Computed values

Compound & Symmetry & Method & Result & observed \\
\hline
KNa2PbF8 & P2/m & DFT (r2SCAN) & largest sphere-integrated spin magnetic moment 0.48 μB & - \\
CaAgF5 & P-1 & DFT (r2SCAN) & largest sphere-integrated spin magnetic moment 0.97 μB & - \\
CuNi2(PO4)2 & P-1 & r2SCAN+U & largest sphere-integrated spin magnetic moment 1.71 μB & - \\
lanthanum iron palladium silicide (La$_2$FePdSi$_4$) & Amm2 & DFT (r2SCAN) & largest sphere-integrated spin magnetic moment 2.40 μB & - \\
Mg3Mn2O8 & Cmce & r2SCAN+U & largest sphere-integrated spin magnetic moment 1.54 μB; E(best non-AM order) − E(best AM order) -6.1 meV per magnetic atom & - \\
ordered Mg$_{0.5}$Zn$_{0.5}$Ni$_2$O$_4$ & C2/m & r2SCAN+U & largest sphere-integrated spin magnetic moment 1.70 μB & - \\
Ni$_2$NaP$_3$O$_{10}$ & P2$_1$/m & r2SCAN+U & largest sphere-integrated spin magnetic moment 1.75 μB; mean spin-splitting energy over the uppermost 1 eV of the occupied bands 0.015 eV; average spin splitting within 1 eV above the conduction band minimum 0.002 eV; E(best non-AM order) − E(best AM order) 0.0 meV per magnetic atom & - \\
intermetallic Ti$_4$CoBi$_2$ & I4/mcm & DFT (r2SCAN) & largest sphere-integrated spin magnetic moment 0.40 μB & - \\
chromium tin selenide (CrSn$_4$Se$_8$) & R$\bar{3}$m & r2SCAN+rVV10 & largest sphere-integrated spin magnetic moment 3.16 μB & - \\
BiFeAs$_2$O$_8$ & I$\bar{4}$m2 & r2SCAN+U & largest sphere-integrated spin magnetic moment 4.19 μB & - \\
calcium iron fluoride (CaFeF$_5$) & P2$_1$/c & r2SCAN+U & largest sphere-integrated spin magnetic moment 4.03 μB; E(best non-AM order) − E(best AM order) -0.2 meV per magnetic atom & - \\
lead ruthenium fluoride (PbRuF$_7$) & P$\bar{1}$ & r2SCAN+rVV10 & largest sphere-integrated spin magnetic moment 1.60 μB & - \\
Mn$_5$Si$_4$O$_{14}$ & P$\bar{1}$ & r2SCAN+U & largest sphere-integrated spin magnetic moment 4.13 μB & - \\
bismuth manganese gallium oxide (BiMnGaO$_5$) & Pbam & r2SCAN+U & largest sphere-integrated spin magnetic moment 2.60 μB; mean spin-splitting energy over the uppermost 1 eV of the occupied bands 0.017 eV; average spin splitting within 1 eV above the conduction band minimum 0.012 eV; E(best non-AM order) − E(best AM order) 0.1 meV per magnetic atom & - \\
La4Co4Ga & C2/m & DFT (r2SCAN) & largest sphere-integrated spin magnetic moment 1.49 μB & - \\
zinc manganese selenide (Zn$_3$MnSe$_4$) & P$\bar{4}$3m & DFT (r2SCAN) & largest sphere-integrated spin magnetic moment 4.28 μB & - \\
YbFe5P3 & Pnma & DFT (r2SCAN) & largest sphere-integrated spin magnetic moment 2.94 μB; mean spin-splitting energy over the uppermost 1 eV of the occupied bands 0.006 eV; average spin splitting within 1 eV above the conduction band minimum 0.016 eV; E(best non-AM order) − E(best AM order) 13 meV per magnetic atom & - \\
thallium manganese tin fluoride (Tl$_3$Mn$_2$SnF$_9$) & P$\bar{3}$m1 & r2SCAN+U & largest sphere-integrated spin magnetic moment 4.22 μB & - \\
URhGe & Pnma & DFT (r2SCAN) & largest sphere-integrated spin magnetic moment 2.09 μB; E(best non-AM order) − E(best AM order) -62 meV per magnetic atom & ordered moment = 0.4 μB (orthorhombic TiNiSi type, for U) \\
lithium thorium uranium selenide (Li$_4$ThU$_3$Se$_8$) & R$\bar{3}$m & DFT (r2SCAN) & largest sphere-integrated spin magnetic moment 2.64 μB & - \\
niobium iron phosphide (NbFe$_6$P$_4$) & P$\bar{6}$m2 & DFT (r2SCAN) & largest sphere-integrated spin magnetic moment 2.13 μB & - \\
ordered Cs$_{1.5}$Rb$_{0.5}$OsO$_4$ & P$\bar{3}$m1 & DFT (r2SCAN) & largest sphere-integrated spin magnetic moment 0.66 μB & - \\
yttrium manganese boride (Y$_3$MnB$_7$) & Cmcm & DFT (r2SCAN) & largest sphere-integrated spin magnetic moment 1.68 μB & - \\
V$_2$MnBaLi$_2$O$_8$ & P$\bar{3}$ & r2SCAN+U & largest sphere-integrated spin magnetic moment 4.22 μB & - \\
intermetallic MnCo$_3$Ga$_2$ & P$\bar{3}$m1 & DFT (r2SCAN) & largest sphere-integrated spin magnetic moment 3.15 μB & - \\
copper nickel fluoride (CuNi$_2$F$_6$) & P4$_2$/mnm & r2SCAN+U & largest sphere-integrated spin magnetic moment 1.74 μB; mean spin-splitting energy over the uppermost 1 eV of the occupied bands 0.050 eV; average spin splitting within 1 eV above the conduction band minimum 0.068 eV; E(best non-AM order) − E(best AM order) 2.9 meV per magnetic atom & - \\
strontium gallium niobium oxide (Sr$_3$Ga$_2$NbO$_9$) & P$\bar{3}$m1 & DFT (r2SCAN) & largest sphere-integrated spin magnetic moment 0.25 μB & - \\
titanium ruthenium antimonide (Ti$_6$RuSb$_2$) & P$\bar{6}$2m & DFT (r2SCAN) & largest sphere-integrated spin magnetic moment 0.35 μB & - \\
Ti$_3$Am$_3$MnNaO$_{12}$ & P1 & r2SCAN+U & largest sphere-integrated spin magnetic moment 5.40 μB & - \\
V6AuSn & Pm-3 & DFT (r2SCAN) & largest sphere-integrated spin magnetic moment 1.34 μB & - \\
zirconium cobalt germanide (Zr$_4$CoGe$_3$) & Pm & DFT (r2SCAN) & largest sphere-integrated spin magnetic moment 1.41 μB & - \\
lithium manganese protactinium selenide (Li$_3$Mn$_2$PaSe$_6$) & C2/m & DFT (r2SCAN) & largest sphere-integrated spin magnetic moment 4.40 μB & - \\